1. chalcopyrite-type CuPN2: r2SCAN ρ_calc 5.32 g cm⁻³, formation energy with respect to competing phases 16 meV atom⁻¹, atomization energy per atom 4.48 eV/atom
2. AlB2-type HfB2 (P6/mmm): r2SCAN average volume per atom 9.9 Å³/atom [experimental value: volume 9.90 Å³/atom (diffraction)]